{"formula": "TiW2", "sg": "Fmmm", "xc": "DFT-PBEsol", "remark": "without LO-TO splitting", "highest optical phonon frequency at Γ [cm⁻¹]": 253}
{"formula": "HgZn4S5", "sg": "R3m", "xc": "Stillinger-Weber (force field)", "remark": "without LO-TO splitting", "highest optical phonon frequency at Γ [cm⁻¹]": 463}
{"formula": "In5Sb4Bi", "sg": "R3m", "xc": "DFT-PBEsol", "remark": "without LO-TO splitting", "highest optical phonon frequency at Γ [cm⁻¹]": 176}
{"formula": "NaBi2", "sg": "Fd-3m", "xc": "PET-OMat-S (machine-learned potential)", "remark": "without LO-TO splitting", "highest optical phonon frequency at Γ [cm⁻¹]": 82}
{"formula": "zinc blende indium phosphide", "case": "-4.5% biaxial (001) strain at constant perpendicular cell length", "experimental value": "unstrained InP (zinc blende (B3), F-43m): highest zone-centre phonon = 306.9 cm⁻¹ (confocal micro-Raman)", "xc": "GFN1-xTB (tight binding)", "remark": "without LO-TO splitting", "highest optical phonon frequency at Γ [cm⁻¹]": 396}
{"formula": "MgZnO2", "sg": "P3m1", "case": "pressurized to 3 GPa", "xc": "DFT-PBEsol", "remark": "without LO-TO splitting", "highest optical phonon frequency at Γ [cm⁻¹]": 557}
{"formula": "CsCl-type TlBr", "sg": "Pm-3m", "experimental value": "zone-centre TO phonon = 43 cm⁻¹ (table mostly at 300 K)", "xc": "DFT-PBEsol", "remark": "without LO-TO splitting", "highest optical phonon frequency at Γ [cm⁻¹]": 40}
{"formula": "rock-salt ScN", "sg": "Fm-3m", "case": "-2.4% uniaxial strain along [110]", "experimental value": "ScN (Fm-3m): highest zone-centre phonon = 340.7 cm⁻¹ (film, spectroscopic ellipsometry)", "xc": "PET-MAD-S 1.6 (machine-learned potential)", "remark": "without LO-TO splitting", "highest optical phonon frequency at Γ [cm⁻¹]": 396}
{"formula": "Cs2IBr", "sg": "Fm-3m", "xc": "DFT-PBEsol", "remark": "without LO-TO splitting", "highest optical phonon frequency at Γ [cm⁻¹]": 70}
{"formula": "Ba3ZrHf2O9", "sg": "P-3m1", "xc": "DFT-r2SCAN", "remark": "without LO-TO splitting", "highest optical phonon frequency at Γ [cm⁻¹]": 791}
{"formula": "TiMo2C3", "sg": "P-6m2", "xc": "SevenNet-l3i5 (machine-learned potential)", "remark": "without LO-TO splitting", "highest optical phonon frequency at Γ [cm⁻¹]": 728}
{"formula": "wurtzite aluminum nitride", "sg": "P6_3mc", "case": "+1% uniaxial deformation along [11-20]", "experimental value": "AlN (F-43m): highest zone-centre phonon = 646 cm⁻¹ (film, infrared spectroscopic ellipsometry)", "xc": "DFT (LDA)", "remark": "without LO-TO splitting", "highest optical phonon frequency at Γ [cm⁻¹]": 730}